According to r²SCAN, tetragonal AgNa₂O₂Rb (I4/mmm) (remark: doubtful) has a hole mass (harmonic mean over directions) of 1.937 m_e.

At the GGA-PBEsol level, tetragonal PtS₄Ti (I4₁md) shows a calculated band gap of 0.00 eV.

According to GGA-PBEsol, monoclinic Cu₆S₄Se₃TeV₂ (Cm) (ε_biax = +1% in the (001) plane, all other strains zero) has a hole mass (harmonic mean over directions) of 0.534 m_e, an energy relative to the unstrained cell of 1.083 meV/atom and a mean in-plane stress, positive in tension of 0.963 GPa.

At the r2SCAN+rVV10 level, trigonal Al₂Mn₃PdZr₂ (P3m1) shows a magnetic moment of 1.25 μB per atom.

According to r²SCAN, orthorhombic GeO₄Sn (Cmmm) has an electron effective mass of 0.22 electron masses.

At the HSE12s+SOC level, hexagonal TaV₅ (P6̄2m) shows a calculated band gap of 0.00 eV.

At the MACE-MPA-0 (machine-learned potential) level, monoclinic Ge₂O₆TiZr (Pm) shows a formation energy of -2.46 eV per atom.

At the MACE-MPA-0 (machine-learned potential) level, Cu2HgSiO4 (Pmn21) (-1.5% uniaxial strain along [010]) shows an energy relative to the unstrained cell of 0.460 meV/atom and a uniaxial stress, positive in tension of -0.804 GPa.

According to mBEEF, K2SrCd2Te4 (C2/m) (-2.4% biaxial strain in the (010) plane, other dimensions held) has a calculated smallest direct gap of 1.810 eV.

At the GGA-PBEsol level, tetragonal Al₅CuTi₄ (P4/mmm) shows a volume of 15.2 Å³ per atom.

In the lab, unstrained Bi2Se3 (rhombohedral alpha, R-3m) shows a band gap of 0.35 eV. According to r2SCAN+D3(BJ), rhombohedral Bi₂Se₃ (uniaxial strain ∥ [112̄0]: +1%) has a calculated smallest direct gap of 0.592 eV.

According to rev-vdW-DF2, orthorhombic Fe₃MnNiPt (Pmm2) (remark: doubtful) has a magnetic moment of 0.93 μB per atom.

According to r2SCAN+D3(BJ), rhombohedral AgBC₄N₃P (R3m) (uniaxial strain ∥ [112̄0]: +2.4%) (remark: doubtful) has a hole mass (harmonic mean over directions) of 2.315 m_e.

According to r²SCAN, tetragonal Ca₂NiO₄ (I4/mmm) (antiferromagnetic order between adjacent (110) planes) has a volume of 11.4 Å³ per atom.

According to r²SCAN, orthorhombic CoNi₄PdPt₂Si₄ (Amm2) (biaxial ε∥ = -0.5%, (001) plane) has a density of states within about 0.4 eV of the Fermi level of 0.325 states/eV per atom, an energy relative to the unstrained cell of 0.622 meV/atom and a mean in-plane stress, positive in tension of -1.675 GPa.

At the r²SCAN level, orthorhombic BS₂SeY₄ (Imma) (46% unlike-species pairs, Imma ordering) shows a volume of 21.7 Å³ per atom.

At the r²SCAN level, trigonal C₅Mo₂Si₂Ta (P3m1) shows a volume of 12.0 Å³ per atom.

According to OFR2, hexagonal Au₂Lu (P6/mmm) (under uniaxial strain of +3.6% in the [0001] direction, other dimensions fixed) (remark: doubtful) has an energy relative to the unstrained cell of 7.892 meV/atom.

According to r²SCAN, tetragonal LaSn₂Ta₂ (I4/mmm) has a density of 10.19 g/cm³, a mean distance to the nearest neighbour of 2.939 Å, a lattice constant a of 4.251 Å, a lattice constant c of 13.31 Å and a mean distance from the Sn site to its 5 nearest neighbours of 2.849 Å.

At the DFT-LDA level, monoclinic C₁₂H₈AgN₅O₃ (C2) (remark: doubtful: it includes the strain energy of another functional's geometry) shows a formation energy of -0.05 eV per atom.

At the GGA-PBEsol level, cubic AgGaPdZn (F4̄3m) shows a bulk modulus of 137 GPa.

According to r²SCAN, tetragonal BaMoS₄ (I4₁/a) has a formation energy of -1.20 eV per atom.

According to PET-OMAD-S (machine-learned potential), MgSnSe2 (P4/nmm) has a formation energy of -0.81 eV per atom.

At the rev-vdW-DF2 level, TiPt4S4Se6 (P3m1) (+2.25% shear strain between [1-100] and [0001]) shows a density of states within about 0.4 eV of the Fermi level of 0.305 states/eV per atom, an energy relative to the unstrained cell of 0.807 meV/atom and a shear stress of 0.561 GPa.

According to r²SCAN, tetragonal As₂CuU (P4/nmm) has a formation energy of -0.69 eV per atom.

According to HSE, tetragonal HfPt₂ (I4/mmm) has a volume of 17.2 Å³ per atom.

According to HSE06+D3, monoclinic F₆NS₂Sb (C2/m) (at 4 gigapascals) has a calculated band gap of 3.36 eV.

According to SevenNet-0 (machine-learned potential), cubic SiTa₆W (Pm3̄) has a lowest optical phonon at the zone centre (negative if imaginary) of 80.25 cm⁻¹.

At the MS-B86bl level, monoclinic AsB₄N₂P (Cm) (remark: doubtful) shows an electron effective mass of 0.42 electron masses.

According to PET-OMat-S+D3(BJ) (machine-learned potential), rhombohedral BrITeZr (R3m) (remark: without LO-TO splitting) has a highest zone-center phonon of 252 cm⁻¹.

At the r²SCAN level, tetragonal Se₄V₅ (I4/m) shows a density of states within about 0.2 eV of the Fermi level of 0.696 states/eV per atom.

According to HISS, hexagonal Al₆MnPb₂ (P6̄2m) (remark: doubtful; without LO-TO splitting) has a highest zone-center phonon of 317 cm⁻¹.